Compound  Space group  Case  Method  Volume [Å³ per atom]  measured
shandite-type In2Rh3S2  -  -  r²SCAN  17.9  -
Na2O  Fm-3m  -  r²SCAN  13.7  volume = 14.25 Å³/atom (diffraction)
MgAg2SiSe3S  Cm  -  r²SCAN  24.2  -
AgHf5Sb3  P63/mcm  nonmagnetic calculation  r²SCAN  20.7  -
langasite-type NbGa3Sr3Si2O14  -  -  r²SCAN  13.2  -
Ti2Cu2La2Ba2O11  P4/mmm  -  r²SCAN+U  12.9  -
GaBeTa4  P4/mcc  -  r²SCAN  15.7  -
triclinic CaHPO4  P1  -  r²SCAN  11.1  volume = 11.05 Å³/atom (diffraction)